Computed values

Ca$_{2}$Pd$_{2}$Ga$_{3}$ (C2/m)
functional: r2SCAN meta-GGA
V/N: 20.0 Å^3/atom

Ag$_{2}$PbP$_{2}$O$_{7}$ (silver lead diphosphate) (P$\bar{1}$)
functional: r2SCAN meta-GGA
V/N: 13.9 Å^3/atom
measured: volume = 14.17 Å³/atom (diffraction)

K$_{2}$Mn$_{3}$O$_{7}$ (P$\bar{1}$)
functional: r2SCAN+U
V/N: 13.0 Å^3/atom

ordered Rb$_{0.8}$Na$_{0.2}$H (R$\bar{3}$m)
functional: r2SCAN meta-GGA
V/N: 24.1 Å^3/atom

Ca$_{3}$Ti$_{2}$Si$_{3}$O$_{12}$ (Ia$\bar{3}$d)
functional: r2SCAN+U
V/N: 11.3 Å^3/atom

C$_{15}$H$_{9}$F$_{5}$N$_{2}$O$_{3}$ (P$\bar{1}$)
functional: r2SCAN+rVV10
V/N: 10.0 Å^3/atom

MgZr$_{4}$Te$_{8}$ (C2/m)
functional: r2SCAN+rVV10
V/N: 29.4 Å^3/atom

NaCaF$_{4}$ (C2/m)
functional: r2SCAN meta-GGA
V/N: 13.0 Å^3/atom

Y2NiRh (Amm2)
functional: r2SCAN meta-GGA
V/N: 20.6 Å^3/atom

ordered PbHf$_{0.2}$Ti$_{0.8}$O$_{3}$ (Cm)
functional: r2SCAN meta-GGA
V/N: 13.2 Å^3/atom

CsLi$_{2}$AcBi$_{2}$ (P$\bar{3}$m1)
functional: r2SCAN+rVV10
V/N: 34.9 Å^3/atom

Nb$_{3}$Fe$_{8}$In (P3m1)
functional: r2SCAN meta-GGA
V/N: 13.8 Å^3/atom

NiPdTe$_{3}$ (Cmc2$_{1}$)
functional: r2SCAN meta-GGA
V/N: 22.6 Å^3/atom

C$_{14}$H$_{14}$MnN$_{2}$O$_{5}$S$_{2}$ (C2/c)
functional: r2SCAN+rVV10
V/N: 10.0 Å^3/atom

Sr$_{2}$PtNpO$_{6}$ (C2/m)
functional: r2SCAN meta-GGA
V/N: 15.0 Å^3/atom

BaAl2S4 (P4/nbm)
functional: r2SCAN+rVV10
V/N: 25.2 Å^3/atom